compound; symmetry; case; experimental value; method; remark; result
SeSn2Te2; -; Br at the Se position (BrSe) in a sheet, site fraction 1/7; -; r²SCAN; -; substitution energy E_sub -0.34 eV
wolframite-type O4ScTa; -; Pb at the Sc position (PbSc), site fraction 1/4; -; r²SCAN; -; "cell length a 4.875 Å; unit cell dimension b 5.751 Å; unit-cell edge length c 5.168 Å; ⟨d_NN⟩ (dopant site, 6-fold coordination) 2.288 Å; volumetric strain based on volume per atom 3.618 %"
orthorhombic CdHg3Se5Zn; Imm2; (100) slab, 8.5 Å thick film; -; SG4; -; electron affinity 4.46 eV
Y5RuAg4; P4/mmm; (101) surface, 10.3 Å film; -; HSE12s; -; WF 3.41 eV
tetragonal HfN2Ti; I4_1/amd; -; -; DFT-LDA; -; density of states N(E) averaged over approximately E_F ± 0.2 eV 0.365 states/eV per atom
tetragonal GeHoTi; P4/nmm; -; ordered moment 10 μB (for Ho, 2 K, neutron powder diffraction); HSE12; -; "density of states N(E) averaged over approximately E_F ± 0.2 eV 0.277 states/eV per atom; spin polarisation near the Fermi level 37.57 %; maximum site-projected spin moment 4.081 μB"
tetragonal Al4BaPbS8; P422; -; -; HSE; -; mixing energy relative to BaAl2S4 and PbAl2S4 in the P4/nbm structure 4.748 meV atom⁻¹
Ni5ZnAl2; Cmmm; neutral Zn vacancy, 32-atom cell; -; r2SCAN+rVV10; -; density of states N(E) averaged over approximately E_F ± 0.4 eV 0.588 states/eV per atom
trigonal HfTe6Ti2; P-31m; two-dimensional structure, 4L; -; r2SCAN+D3(BJ); doubtful; WF 4.95 eV
hexagonal AlHfPt; P-62m; Co at the Pt position (CoPt) (next to 3 Al and 6 Hf), site fraction 1/9; -; GGA-PBEsol; -; substitution energy E_sub 1.30 eV
cubic AuCuSn; F-43m; (110) slab, 4.3 Å thick film; -; HSE; doubtful; density of states N(E) averaged over approximately E_F ± 0.2 eV 0.581 states/eV per atom
GaBP2; P3m1; (11-20) surface, 7.0 Å film; -; HSE; -; surface energy 0.47 J m-2
Cs4IrS3O; P1; -; -; HSE; "not the ground state; doubtful: it includes the strain energy of another functional's geometry"; E_form -0.89 eV atom⁻¹
Ruddlesden–Popper O7Ru2Sr3; Ccce; -; -; r²SCAN; -; "density of states N(E) averaged over approximately E_F ± 0.4 eV 0.253 states/eV per atom; spin polarisation near the Fermi level -93.70 %; maximum site-projected spin moment 1.245 μB"
V2O5; C2/m; sheet, 1 layer; -; DFT-LDA; -; ionization energy 8.96 eV
tetragonal AgAl3Co2; P4/mmm; (110) slab, 10.0 Å thick film; -; r²SCAN; doubtful: it includes the strain energy of another functional's geometry; surface energy 1.84 J m-2
monoclinic C6NbSc3Ta2; C2/m; (010) slab, 14.3 Å thick film; -; r2SCAN+SOC; -; WF 3.76 eV
monoclinic AgAu5CuPd; C2/c; -; -; EAM (force field); -; B_0 161 GPa
LaRu2GeP; I4mm; -; -; HSE; doubtful: it includes the strain energy of another functional's geometry; E_form -1.08 eV atom⁻¹
LaCuO3; R-3c; Y substituting for La, 1 in 8; -; PBEsol+DMFT; -; "maximum long-time d-shell magnetic moment in the paramagnetic phase 0.111 μB; max. instantaneous d moment 0.941 μB"
hexagonal Pb4Th5; P6_3/mcm; Sb at the Pb position (SbPb) (9-fold site), site fraction 1/16; -; SCAN+rVV10; -; density of states N(E) averaged over approximately E_F ± 0.4 eV 0.753 states/eV per atom
2H-Se2Ta; P6_3/mmc; Sb at the Ta position (SbTa), site fraction 1/8; -; rev-vdW-DF2; -; substitution energy E_sub 3.53 eV
rhombohedral Fe6Si; R-3m; -; -; r2SCAN+rVV10; -; "density of states N(E) averaged over approximately E_F ± 0.4 eV 0.580 states/eV per atom; spin polarisation near the Fermi level -35.81 %; maximum site-projected spin moment 2.703 μB"
monoclinic Cr3KS5; C2/m; neutral vacant S site (VS) (site 4 of 5), 36-atom supercell; -; optB88-vdW; "not the ground state; doubtful: the moment doesn't fit the electron count, so bands are partly filled on this k-mesh"; "cell spin magnetic moment 37.66 μB; maximum site-projected spin moment 3.378 μB"
monoclinic Ge3Ni2SiY4; Cm; -; -; OFR2; -; density of states N(E) averaged over approximately E_F ± 0.4 eV 0.633 states/eV per atom
tetragonal Mo2NbTa; P4/mmm; Hf at the Ta position (HfTa), site fraction 1/8; -; r2SCAN+SOC; -; substitution energy E_sub 0.48 eV
BaNi2P2O8; R-3; -; -; GAM; -; magnetic moment 0.31 μB per atom
orthorhombic AgBa2Sr; Pnma; (100) slab, 8.5 Å thick film; -; r2SCAN+SOC; -; density of states N(E) averaged over approximately E_F ± 0.2 eV 1.217 states/eV per atom
cubic Ba4LaO12Sn3; Im-3m; Bi at the Sn position (BiSn), site fraction 1/6; -; DFT-LDA; -; density of states N(E) averaged over approximately E_F ± 0.4 eV 0.503 states/eV per atom
In3Ga4P2As5; Cm; -; -; HSE; -; "Hill shear modulus 40.50 GPa; isotropic Young's modulus in the Voigt–Reuss–Hill (VRH) scheme 101.5 GPa; ν_VRH 0.253; estimated Vickers hardness (empirical correlation) 6.116 GPa; polycrystalline P-wave velocity 4.876 km s⁻¹; transverse elastic wave velocity in the polycrystal 2.806 km s⁻¹"
monoclinic Al2GaP3; Pm; S at the P position (SP) (site 4 of 6), site fraction 1/12; -; r2SCAN+D3(BJ); -; substitution energy E_sub 0.43 eV
Al2Ge2O7; C2/c; -; volume 11.39 Å³/atom (diffraction); rigid-ion Morse (force field); -; volume per atom 11.4 Å3/atom